Q: What does HSE06 give for Ca2PtO4 [Pbam] (temperature: 300)?
A: The BTE-predicted c-direction phonon thermal conductivity κph at 300 K in HSE06 is 29.95 W m-1 K-1.

Q: What does HSE06 give for RbBaSr3MgSbTe4 [No. 129] (temperature: 300)?
A: The BTE-predicted c-direction phonon thermal conductivity κph at 300 K in HSE06 is 1.02 W m-1 K-1.

Task: estimate the HSE06 result for Rb2YF5 [Pnma] (temperature: 300).
Answer: BTE-predicted c-direction phonon thermal conductivity κph at 300 K in HSE06 0.70 W m-1 K-1

Task: estimate the HSE06 result for double perovskite Sr2AlTaO6 (temperature: 300).
Answer: BTE-predicted c-direction phonon thermal conductivity κph at 300 K in HSE06 9.11 W m-1 K-1

Task: estimate the HSE06 result for ZnO [No. 216] (temperature: 300, grain: 20).
Answer: BTE-predicted c-direction phonon thermal conductivity κph at 300 K in HSE06 59.80 W m-1 K-1
In the lab, ZnO (P63mc) shows a thermal conductivity of 54 W/(m K) (single crystal, along c, 300 K).

Q: What does HSE06 give for La10Se9S10 [P-4] (temperature: 300)?
A: The BTE-predicted c-direction phonon thermal conductivity κph at 300 K in HSE06 is 1.93 W m-1 K-1.

Q: What does HSE06 give for As2TeO8 [P21/c] (temperature: 300)?
A: The BTE-predicted c-direction phonon thermal conductivity κph at 300 K in HSE06 is 13.96 W m-1 K-1.

Task: estimate the HSE06 result for AcCdPO [No. 129] (temperature: 300).
Answer: BTE-predicted c-direction phonon thermal conductivity κph at 300 K in HSE06 2.44 W m-1 K-1

Task: estimate the HSE06 result for ScGa2RhO6 [No. 166] (temperature: 300).
Answer: BTE-predicted c-direction phonon thermal conductivity κph at 300 K in HSE06 13.85 W m-1 K-1

Q: What does HSE06 give for ZnWN2 [No. 186] (temperature: 300)?
A: The BTE-predicted c-direction phonon thermal conductivity κph at 300 K in HSE06 is 14.45 W m-1 K-1.

Q: What does HSE06 give for chalcopyrite ZnGeAs2 [No. 122] (temperature: 300)?
A: The BTE-predicted c-direction phonon thermal conductivity κph at 300 K in HSE06 is 20.01 W m-1 K-1.
As measured, it has a thermal conductivity of 11 W/(m K) (300 K).

Q: What does HSE06 give for LiPtAsO5 [No. 2] (temperature: 300)?
A: The BTE-predicted c-direction phonon thermal conductivity κph at 300 K in HSE06 is 22.00 W m-1 K-1.

Task: estimate the HSE06 result for ilmenite-type MgGeO3 [R-3] (temperature: 300).
Answer: BTE-predicted c-direction phonon thermal conductivity κph at 300 K in HSE06 13.89 W m-1 K-1 and increase in lattice thermal conductivity on isotopic purification at 300 K (HSE06) 2.7 %

Q: What does HSE06 give for Bi5V3O15 [P1] (temperature: 300)?
A: The BTE-predicted c-direction phonon thermal conductivity κph at 300 K in HSE06 is 0.74 W m-1 K-1.

Q: What does HSE06 give for BeAl2SiN4 [No. 121] (temperature: 300)?
A: The BTE-predicted c-direction phonon thermal conductivity κph at 300 K in HSE06 is 126.84 W m-1 K-1.

Q: What does HSE06 give for Y5NbMo2O16 [P2/c] (temperature: 300)?
A: The BTE-predicted c-direction phonon thermal conductivity κph at 300 K in HSE06 is 2.22 W m-1 K-1.